First-principles data

* B1 potassium hydride: hybrid DFT (HSE06) volume 22.9 Å³/atom; vs measured: volume 23.15 Å³/atom (diffraction)
* 1T-chromium ditelluride (space group No. 164): SCAN longitudinal speed of sound 2.79 km/s, transverse speed of sound 1.42 km/s, Debye temperature 153 K
* CuV2S4 (space group Fd-3m): hybrid DFT (HSE06) spin moment of Cu 0.10 μB, spin moment of V 1.70 μB
* full-Heusler Ru₂MnGe: DFT-PBEsol (remark: in its own antiferromagnetic order) net magnetic moment 0.00 μB/atom
* orthorhombic barium carbonate (space group No. 62): DFT (r2SCAN) lattice constant a 6.396 Å, lattice constant b 5.332 Å, lattice constant c 8.948 Å; vs measured: a = 6.434, b = 5.315, c = 8.904 Å (diffraction, on the paper's own axes)
* InCl₃ (indium(III) chloride) (space group No. 12): B3LYP (remark: it relaxed far from the starting structure) volume 46.3 Å³/atom
* wakefieldite-(Nd) (neodymium vanadate): revPBE (remark: without LO-TO splitting) highest zone-center phonon frequency 847 cm-1; vs measured: highest zone-centre phonon 871.1 cm⁻¹ (Raman)
* corundum-type Co₄Nb₂O₉: r2SCAN0 lattice constant a 5.154 Å, lattice constant c 14.013 Å; vs measured: a = 5.177, c = 14.168 Å (diffraction)